Calculated properties

Compound; Symmetry; Case; Method; Remark; Result; lab value
ordered Ge0.5Si0.5C; No. 160; -; PET-OMAD-S (machine-learned potential); -; cell volume per atom 11.5 Å3/atom; -
MgAgSb; F-43m; +2.4% biaxial strain in the (001) plane; DFT (PBEsol); -; cell volume per atom 22.9 Å3/atom; unstrained MgAgSb (I-4c2): volume = 22.27 Å³/atom (diffraction)
Sn2Ge2SSe3; No. 6; +2.25% [001]/[100] shear strain; B3LYP; -; theoretical minimum direct band gap 2.029 eV; -
anatase-type stannic oxide; No. 141; -; DFT (PBE); -; average electron effective mass 0.22 m₀; SnO2 (P42/mnm): electron mass = 0.3 m_e (density-of-states)
zinc(II) oxide; -; -; GW (G₀W₀@PBE); -; theoretical band gap 1.74 eV; band gap = 3.3 eV (298 K)
ordered Sn0.2Ge0.4Si0.4; No. 160; P = 1 GPa; DFT (r2SCAN); -; theoretical band gap 0.21 eV; -
Pb3SnSTe3; No. 123; -; DFT (PBEsol); -; theoretical band gap 0.00 eV; -
ordered Mg0.5Zn0.5Te; No. 156; -; DFT (PBEsol); -; cell volume per atom 30.6 Å3/atom; -
Na2Sn2O5; No. 123; -; AM05; doubtful: it includes the strain energy of another functional's geometry; enthalpy of formation -1.44 eV per atom; -
Sn2AsF; No. 31; P = 0.5 GPa; rev-vdW-DF2; -; theoretical minimum direct band gap 0.772 eV; -
monoclinic aluminium niobate; -; +1% strain applied along the [100] axis; DFT (PBE); doubtful; average electron effective mass 1.44 m₀; -
K2PtSeS; No. 47; -2.4% biaxial strain in (001), no Poisson relaxation; DFT-LDA; -; "average distance from each atom to its closest neighbor 2.690 Å; smallest first-neighbour distance of platinum 2.344 Å; longest Pt–neighbour distance in the first coordination sphere 2.423 Å"; -